First-principles data

1. vanadium ditelluride, free-standing 2D crystal: RPBE ionization potential (IP) 5.06 eV
2. GeSi2 [P-3m1, No. 164], biaxial ε_∥ = -1.2%, (0001) plane: PBEsol cell parameter a 3.854 Å, cell parameter along the c axis 9.609 Å, mass density 3.460 g cm⁻³, average nearest-neighbor distance 2.371 Å, smallest first-neighbour distance of germanium 2.399 Å, distance from Ge to its farthest first-shell neighbor 2.400 Å
3. SnSi5C6 [P3m1, No. 156]: MACE-MPA-0 (machine-learned potential) (remark: without LO-TO splitting) maximum zone-center phonon frequency (no LO-TO splitting) 838 cm⁻¹
4. ordered Cd0.5Zn0.5Te [R-3m, No. 166]: PBEsol+D3(BJ) (remark: doubtful: it includes the strain energy of another functional's geometry) formation energy -0.13 eV atom⁻¹
5. LiFeS2 [C2/m]: rSCAN net magnetic moment μ 0.00 μB per atom
6. C15 Laves phase BaRh2: r2SCAN average volume per atom 20.7 Å3/atom
7. Pt2CuAl [P4/mmm], -1.5% uniaxial strain along [110]: EAM (force field) (remark: doubtful: it relaxed to a cell whose proportions differ from the given one's by over 8%) average volume per atom 13.9 Å3/atom
8. CuInSe2 [P63/mmc]: SevenNet-0 (machine-learned potential) elastic stiffness constant C11 39.08 GPa, elastic stiffness constant C12 25.20 GPa, elastic stiffness constant C13 33.69 GPa, elastic stiffness constant C33 160.2 GPa, elastic stiffness constant C44 -3.43 GPa
9. ordered SrHf0.5Zr0.5O3 [Pmna, No. 53]: PBE formation energy -3.36 eV atom⁻¹
10. copper indium tin oxide (CuInSnO4) [Pmc21, No. 26], external pressure of 10 GPa: MACE-MPA-0 (machine-learned potential) average volume per atom 11.5 Å3/atom
11. ilmenite zinc metastannate: PET-OMat-S (machine-learned potential) average volume per atom 11.9 Å3/atom
12. Fe4Co intermetallic [I4/mmm, No. 139]: vdW-DF-C09 net magnetic moment μ 2.28 μB per atom
13. HfZr2SiO8 [I-4, No. 82]: MACE-MPA-0+D3(BJ) (machine-learned potential) elastic stiffness constant C44 4.93 GPa, ν_VRH 0.429
14. ruthenium niobium oxide (RuNbO4) [Cmmm, No. 65], biaxial ε_∥ = +0.8%, (100) plane: LAK density of states within about 0.2 eV of the Fermi energy 0.373 states/eV per atom, spin polarization near E_F -72.11 %, largest atomic spin magnetic moment 0.822 μB
15. rock-salt aluminum nitride, uniaxially strained by +2% along [111]: MEAM (force field) (remark: without LO-TO splitting) maximum zone-center phonon frequency (no LO-TO splitting) 427 cm⁻¹ [experiment: AlN (F-43m): highest zone-centre phonon 646 cm⁻¹ (film, infrared spectroscopic ellipsometry)]
16. vanadium indium oxide (V2InO4) [Fd-3m, No. 227]: LDA (remark: not the ground state) formation energy -2.10 eV atom⁻¹